Formula & Symmetry & System & Functional & Result & observed \\
\hline
1T-TiTe2 & P-3m1 & +2% biaxial strain in the (0001) plane & DFT-LDA & lowest optical phonon at the zone centre (negative if imaginary) 103.4 cm⁻¹ & - \\
K2SrH2I2 & P4/mmm & at 4 GPa & PBE+D3(BJ) & lowest optical phonon at the zone centre (negative if imaginary) -219.7 cm⁻¹ & - \\
trigonal lanthanum yttrium oxide & P3m1 & biaxially strained by -1% in the (10-10) plane & GGA-PBEsol & lowest optical phonon at the zone centre (negative if imaginary) 121.3 cm⁻¹ & - \\
orthorhombic CuOPbS & Pmmm & - & SevenNet-0 (machine-learned potential) & lowest optical phonon at the zone centre (negative if imaginary) -160.1 cm⁻¹ & - \\
tetragonal O6PbSrTa2 & P4/mmm & - & GGA-PBEsol & lowest optical phonon at the zone centre (negative if imaginary) 30.45 cm⁻¹ & - \\
orthorhombic As3Ga4P & Amm2 & biaxially strained by -1.5% in the (001) plane & r²SCAN & lowest optical phonon at the zone centre (negative if imaginary) 62.72 cm⁻¹ & - \\
TiZr2O6 & Immm & at 6 GPa & rigid-ion Morse (force field) & lowest optical phonon at the zone centre (negative if imaginary) 60.42 cm⁻¹ & - \\
monoclinic Al4AsP3 & Cm & biaxially strained by +3.6% in the (001) plane & GGA-PBE & lowest optical phonon at the zone centre (negative if imaginary) 98.76 cm⁻¹; mean electronic relative permittivity 8.714; long-wavelength refractive index (mean over directions) 2.952 & - \\
quartz-type BPO4 & P3121 & - & GGA-PBEsol & lowest optical phonon at the zone centre (negative if imaginary) 87.49 cm⁻¹; mean electronic relative permittivity 2.824; long-wavelength refractive index (mean over directions) 1.681; birefringence (extraordinary less ordinary index) 0.017 & refractive index 1.642 (quartz type, at 589 nm); BPO4 (I-4): size of the birefringence 0.0052 (at 1014 nm); BPO4 (tetragonal I-4): electronic permittivity 2.7 (single crystal, in the basal plane, 300 K, FTIR reflectivity) \\
hcp cadmium & P6_3/mmc & biaxially strained by +2% in the (0001) plane & GGA-PBE & lowest optical phonon at the zone centre (negative if imaginary) 34.02 cm⁻¹ & - \\
tetragonal CaO9Pb2Zr3 & P4mm & - & MACE-MPA-0+D3(BJ) (machine-learned potential) & lowest optical phonon at the zone centre (negative if imaginary) -48.03 cm⁻¹ & - \\
monoclinic O8ScTa2Y & P2 & - & SevenNet-l3i5 (machine-learned potential) & lowest optical phonon at the zone centre (negative if imaginary) 99.55 cm⁻¹ & - \\